Computed values

| formula | space group | system | measured | method | remark | result |
|---|---|---|---|---|---|---|
| K5AuO2Se | P4/mmm | - | - | r2SCAN meta-GGA | - | enthalpy of formation -1.2 eV per atom |
| MgAl4As4Se | R3m | - | - | TASK | - | calculated E<sub>gap</sub> 2.3 eV |
| ordered Al<sub>0.5</sub>Sc<sub>0.25</sub>Ga<sub>0.25</sub>N | No. 160 | - | - | DFT (PBEsol) | - | total (electronic + ionic) dielectric constant 32 |
| ZrSn<sub>2</sub>S<sub>2</sub>Se<sub>4</sub> | No. 156 | - | - | rVV10 | without LO-TO splitting | ω<sub>max</sub>(Γ) 295 cm⁻¹ |
| La<sub>2</sub>Pt<sub>4</sub>ZnAg<sub>3</sub> | No. 21 | -2% biaxial strain parallel to (100) | - | HSE06 hybrid DFT | - | calculated E<sub>gap</sub> 0.0 eV |
| ordered WSi<sub>0.75</sub>Ge<sub>1.25</sub> | No. 44 | - | - | HSE06 hybrid DFT | - | calculated E<sub>gap</sub> 0.0 eV |
| LaSeO | I4/mmm | - | - | r2SCAN meta-GGA | - | calculated minimum direct band gap 1.421 eV |
| V<sub>2</sub>PtS<sub>4</sub>Se<sub>2</sub> | No. 156 | - | - | r2SCAN+rVV10 | - | electronic density of states near the Fermi level (within about 0.2 eV) 0.407 states/eV per atom; spin polarization P close to the Fermi level 78.30 %; maximum spin magnetic moment on a single atom 1.325 μB |
| WPt4 | I4/m | - | - | DFT-LDA | - | atomic volume 15 A^3/atom |
| Ag<sub>2</sub>Sn<sub>3</sub> | No. 164 | - | - | r2SCAN meta-GGA | - | atomic volume 24 A^3/atom |
| AgNCO | No. 11 | - | volume = 14.89 Å³/atom (diffraction) | HSE06+D3 | - | atomic volume 16 A^3/atom |
| InSbSe<sub>4</sub> | No. 12 | - | - | PET-OMAD-S (machine-learned potential) | - | Voigt–Reuss–Hill shear modulus 18.93 GPa; E<sub>VRH</sub> 50.68 GPa; isotropic Poisson ratio (VRH) 0.339; aggregate compressional wave velocity V<sub>P</sub> 3.498 km/s; polycrystalline transverse sound velocity 1.728 km/s; θ<sub>D</sub> from elastic constants 199.9 K |
| ordered CuIn<sub>0.5</sub>Al<sub>0.5</sub>S<sub>2</sub> | No. 121 | -1.5% axial strain in the [001] direction | - | PET-OMAD-S (machine-learned potential) | - | lowest zone-center optical phonon frequency (negative if imaginary) 69.06 cm⁻¹ |
| ordered GaP<sub>0.5</sub>Sb<sub>0.5</sub> | No. 160 | fixed In<sub>2</sub>PSb cell | - | HSE06 hybrid DFT | - | calculated E<sub>gap</sub> 0.0 eV |
| CsHTe | P21/m | - | - | SG4 | without LO-TO splitting | ω<sub>max</sub>(Γ) 2025 cm⁻¹ |
| VAgGa2 | P4/mmm | - | - | DFT (PBEsol) | - | lowest zone-center optical phonon frequency (negative if imaginary) 50.03 cm⁻¹ |